Calculated properties

1. AlSb5Y4 in I4/m, tetragonal: r²SCAN electronic density of states near the Fermi level (within about 0.2 eV) 0.268 states/eV per atom
2. TiMoRu2 in P4/mmm, +1.6% biaxial strain in the (100) plane: WC volume per atom 14.6 Å3/atom
3. PtTa2 in I4/mmm, tetragonal: MS0 volume per atom 16.4 Å3/atom
4. Co2TaY2 in Immm, orthorhombic, -1.5% (001) biaxial strain: SOGGA computed band gap 0.00 eV
5. AlAuMnNi in Pmmm, orthorhombic, constrained to the MnRhNiAl lattice: r²SCAN computed band gap 0.00 eV
6. C16H11IO in P1, triclinic: HSE06+D3(BJ) computed lowest direct bandgap 2.921 eV, hole effective mass mh* harmonically averaged over directions 2.561 m_0
7. NaCl-type HgO, initialized in the I4/mmm phase: r²SCAN volume per atom 14.5 Å3/atom [observed: HgO (Imm2): volume = 16.13 Å³/atom (diffraction)]
8. Hf6N2TiZr in P4/mmm, tetragonal: GGA-PBEsol volume per atom 17.4 Å3/atom
9. Ge2SeSn2Te3 in Cm, monoclinic: r²SCAN volume per atom 29.6 Å3/atom
10. ClISr in C2/m, monoclinic, constrained to the CaClI lattice: PBEsol+D3(BJ) hole effective mass mh* harmonically averaged over directions 0.776 m_0
11. Al4Co5Si in P4/mmm, tetragonal: HISS magnetic moment per atom 0.26 μ_B/atom
12. CsCuAs in C2/m: vdW-DF3-opt2 electronic density of states near the Fermi level (within about 0.2 eV) 0.676 states/eV per atom
13. Li3AsS3Te in R3m: MACE-MPA-0 (machine-learned potential) volume per atom 30.5 Å3/atom
14. Hf2S2Se4V in P-3m1, trigonal, ε = +1.6% along [0001], all other strain components zero: GGA-PBEsol magnetic moment per atom 0.12 μ_B/atom
15. H16O4P2Si6 in P-1, triclinic: HSE06+D3(BJ) computed band gap 4.58 eV
16. Mo5Ni2 in C2/m, monoclinic, external pressure of 3 GPa: r²SCAN unit-cell parameter a 12.38 Å, lattice parameter b 2.593 Å, length of lattice vector c 6.706 Å, theoretical density 10.02 g/cm^3, mean distance to the closest neighbouring atom 2.580 Å, shortest Mo nearest-neighbour distance 2.577 Å